| Compound | Symmetry | System | experiment | Method | Remark | Calculated band gap [eV] |
|---|---|---|---|---|---|---|
| ScNbN2Br2 | - | two-dimensional crystal | - | HSE | - | 1.64 |
| tellurium | C2/m, #12 | at 4 GPa | Te (hexagonal, P3121) at ambient pressure: band gap = 0.33 eV | WC | - | 0.00 |
| Al2PAs | P3m1, #156 | +2.4% biaxial strain in the (0001) plane | - | HSE06@PBE | - | 2.22 |
| Cd2SSe | R3m, #160 | - | - | DFT-LDA | - | 0.45 |
| AlGaAsP | Pmm2, #25 | -1.2% biaxial strain in the (010) plane | - | HSE06@PBE | - | 1.98 |
| Hf3TiS8 | P2/m | - | - | WC | - | 0.31 |
| Pd3Au2CuSn2 | Pmm2 | - | - | r²SCAN | - | 0.00 |
| W4SeS7 | R3m, #160 | +1% biaxial strain in the (0001) plane | - | HSE06@PBE | - | 1.36 |
| KLaSn2O6 | P4/mmm, #123 | - | - | GGA-PBE | - | 1.14 |
| Ba2HfZrO6 | P4/mmm, #123 | - | - | HSE06@PBE | - | 5.10 |
| LiSbO2 | P4mm | - | - | GW (G₀W₀@PBE) | - | 2.45 |
| indium(I) bromide | Pm-3m, #221 | - | InBr (Cmcm): band gap = 2.13 eV (an indirect exciton gap, at 2 K, by wavelength-modulated absorption, on a single crystal) | HSE | - | 1.64 |
| ScGaAlN3 | P3m1, #156 | +5.4% shear strain between [1-100] and [11-20] | - | GGA-PBEsol | - | 1.03 |
| GeAs2S2Te2 | Imm2, #44 | at 3 GPa | - | r²SCAN | - | 0.00 |
| In2GaP3 | Imm2, #44 | - | - | GW (G₀W₀@PBE) | - | 1.46 |
| ZnHgS2 | P3m1, #156 | - | - | HSE06@PBE | - | 1.45 |
| Sn3SiO8 | Cmmm, #65 | - | - | PBE0 | - | 3.78 |
| Al2SnO5 | Cmcm | +1.6% biaxial strain in the (001) plane, other dimensions held | - | GGA-PBE | - | 3.11 |
| TlAu3S2 | C2/m | - | - | HSE06@PBE | - | 1.45 |
| TaTi4C5 | R-3m, #166 | - | - | GGA-PBE | - | 0.00 |
| Sn3SiC4 | P-43m | +0.5% biaxial strain in the (001) plane | - | GGA-PBE | - | 1.63 |
| GaAl2BN4 | P-6m2, #187 | at 3 GPa | - | PBE+D3(BJ) | - | 2.06 |
| BaPb2C2O6F2 | R-3m, #166 | - | - | DFT-LDA | - | 3.98 |
| 2H-gallium antimonide | - | - | GaSb (P63mc): band gap = 0.84 eV (nanostructure, monochromated valence EELS onset) | B3LYP | doubtful: the run may have ended in a false, metastable or unconverged electronic or spin state | 0.35 |
| TiNbSi4 | Amm2, #38 | -4.5% biaxial strain in the (001) plane, other dimensions held | - | GGA-PBE | - | 0.00 |
| ZnSnSeTe | P-6m2, #187 | on the lattice of CdSnSeTe | - | HSE | - | 0.00 |
| GaAlSeS | P3m1 | +2.4% biaxial strain in the (0001) plane, other dimensions held | - | GW (G₀W₀@PBE) | - | 2.01 |
| Hf6CN5 | P-3m1 | -0.5% uniaxial strain along [1-100] | - | GGA-PBEsol | - | 0.00 |
| ScAl5N6 | C2/m | +2% uniaxial strain along [010] | - | GW (G₀W₀@PBE) | - | 4.08 |
| HfPt3Si4 | Pm | +2.4% uniaxial strain along [100], other dimensions held | - | GGA-PBE | - | 0.00 |
| Mg2Pb3Se5 | I4/mmm, #139 | +1.6% uniaxial strain along [100] | - | DFT-LDA | - | 0.51 |
| B6P | R-3m | at 3 GPa | B6P (boron carbide type, R-3m) at ambient pressure: band gap = 3.3 eV (300 K, indirect, E perpendicular to c, optical absorption) | AM05 | - | 2.41 |